Computed values

Q: What does SevenNet-l3i5 (machine-learned potential) give for the ruthenium iridium cobalt silicide Ru4IrCoSi2 [P-4m2] (remark: doubtful: it relaxed to a cell whose proportions differ from the given one's by over 8%)?
A: The cell volume per atom is 13.1 Å^3/atom.

Q: What does SevenNet-l3i5 (machine-learned potential) give for the Ni-Rh-Pt compound Ni3RhPt4 [I4/mmm]?
A: The cell volume per atom is 13.8 Å^3/atom.

Task: estimate the GGA-PBEsol result for the Ru-Rh-Ni-Al compound Ru2RhNiAl4 [P4mm].
Answer: cell volume per atom 12.8 Å^3/atom

Task: estimate the SevenNet-l3i5 (machine-learned potential) result for wurtzstannite Cu2ZnSnS4 (biaxially strained by +1.2% in the (010) plane).
Answer: cell volume per atom 20.6 Å^3/atom
Experimentally, unstrained Cu2ZnSnS4 (I-4) has a volume of 20.02 Å³/atom (293 K, diffraction).

Task: estimate the LDA result for MgLiCuSnSTe3 [P1].
Answer: cell volume per atom 27.1 Å^3/atom

Q: What does GFN1-xTB (tight binding) give for the silver copper chloride AgCuCl6 [R-3] (at a pressure of 3 GPa)?
A: The cell volume per atom is 20.3 Å^3/atom.

Q: What does PET-OMat-S (machine-learned potential) give for the Mg-Hf-Ti compound Mg2Hf2Ti [I4/mmm]?
A: The cell volume per atom is 21.3 Å^3/atom.

Task: estimate the GFN1-xTB (tight binding) result for B5N3As2 [Cm] (+2% biaxial strain in the (001) plane).
Answer: cell volume per atom 8.9 Å^3/atom

Q: What does SevenNet-l3i5 (machine-learned potential) give for In7PAs4Sb2 [R3m]?
A: The cell volume per atom is 31.1 Å^3/atom.

Q: What does r²SCAN give for the silver scandium sulfide AgScS2 [P3m1]?
A: The cell volume per atom is 20.9 Å^3/atom.

Q: What does GGA-PBEsol give for BaGe7P12 [R-3] (-2% biaxial strain in the (0001) plane)?
A: The cell volume per atom is 20.5 Å^3/atom.

Task: estimate the r²SCAN result for dolomite-type CdMgC2O6.
Answer: cell volume per atom 10.3 Å^3/atom
Experimentally, it has a volume of 10.30 Å³/atom (diffraction).

Task: estimate the HSE result for the strontium gold germanide SrAu3Ge [P4/nmm].
Answer: cell volume per atom 22.4 Å^3/atom
In the lab, it shows a volume of 21.63 Å³/atom (295 K, diffraction).

Task: estimate the MACE-MPA-0 (machine-learned potential) result for the rubidium copper manganese telluride RbCuMnTe2 [I-4m2].
Answer: cell volume per atom 29.8 Å^3/atom

Task: estimate the r²SCAN result for Ga4Al3P6As [R3m].
Answer: cell volume per atom 20.7 Å^3/atom

Task: estimate the r²SCAN+rVV10 result for the barium indium oxide BaIn2O4 [R-3m].
Answer: cell volume per atom 17.1 Å^3/atom
Experimentally, BaIn2O4 (P21/c) has a volume of 14.68 Å³/atom (diffraction).

Q: What does HSE give for the lanthanum zinc nickel oxide La4ZnNi3O10 [P-1]?
A: The cell volume per atom is 13.1 Å^3/atom.

Task: estimate the optB88-vdW result for the Pt-Cu-Al compound Pt3Cu2Al [Cmmm].
Answer: cell volume per atom 14.2 Å^3/atom

Q: What does GGA-PBEsol give for the zirconium nickel platinum germanide Zr4NiPt3Ge4 [Pm] (-3% uniaxial deformation along [010])?
A: The cell volume per atom is 16.3 Å^3/atom.

Task: estimate the GGA-PBEsol result for the Ru-Ni-Cu-Al compound Ru2NiCuAl2 [P4mm] (+1% uniaxial deformation along [100]).
Answer: cell volume per atom 12.5 Å^3/atom

Q: What does GGA-PBEsol give for the Hf-Fe-Ga compound HfFeGa2 [Cmcm]?
A: The cell volume per atom is 14.9 Å^3/atom.
As measured, HfFeGa2 (Pnma) has a volume of 15.50 Å³/atom (diffraction).

Q: What does r²SCAN give for the indium gallium antimonide In6GaSb7 [R3]?
A: The cell volume per atom is 34.2 Å^3/atom.

Q: What does LAK give for the Mn-Ni-Ga compound MnNi6Ga [P4/mmm] (-0.8% uniaxial deformation along [001]) (remark: doubtful)?
A: The cell volume per atom is 11.8 Å^3/atom.

Q: What does PBE+U give for the Eu-Ir-Rh-Co compound EuIr4Rh4Co4 [I4/mmm]?
A: The cell volume per atom is 15.3 Å^3/atom.

Task: estimate the MACE-MPA-0 (machine-learned potential) result for TaTi3C2Si2 [Pmm2] (at a pressure of 6 GPa).
Answer: cell volume per atom 13.1 Å^3/atom

Task: estimate the GAM result for the Ca-Y compound Ca3Y [Cmmm] (at a pressure of 8 GPa).
Answer: cell volume per atom 30.7 Å^3/atom

Task: estimate the rMS-RPBEl result for the titanium indium nitride Ti7InN2 [Fm-3m].
Answer: cell volume per atom 14.7 Å^3/atom

Q: What does r²SCAN give for LaCuOSe [P4/nmm]?
A: The cell volume per atom is 18.1 Å^3/atom.
In the lab, it shows a volume of 18.19 Å³/atom (diffraction).

Task: estimate the GGA-PBEsol result for the Mn-Au-Al-In compound Mn2Au10AlIn [I4/mmm] (AFM, alternating (101) planes).
Answer: cell volume per atom 18.1 Å^3/atom

Task: estimate the r²SCAN result for the Ta-W-Co-Al compound TaWCoAl6 [P2].
Answer: cell volume per atom 14.9 Å^3/atom

Task: estimate the r²SCAN result for Zr2PtCo [P21/m].
Answer: cell volume per atom 17.7 Å^3/atom

Task: estimate the HSE result for Ag2Al2STe3 [P1] (P1 configuration, 50% heteroatomic pairs).
Answer: cell volume per atom 28.2 Å^3/atom